Calculated properties

formula & symmetry & system & functional & remark & highest phonon wavenumber at q = 0 (without LO–TO splitting) [1/cm] & measured \\
\hline
MgF2 & Pa-3 & at 4 GPa & PBEsol & without LO-TO splitting & 482 & MgF2 (rutile, P42/mnm) at ambient pressure: highest zone-centre phonon 511.2 cm⁻¹ (single crystal, 300 K, Raman spectroscopy) \\
MnFe2In & Fm-3m & - & LDA & not the ground state; doubtful; without LO-TO splitting & 271 & - \\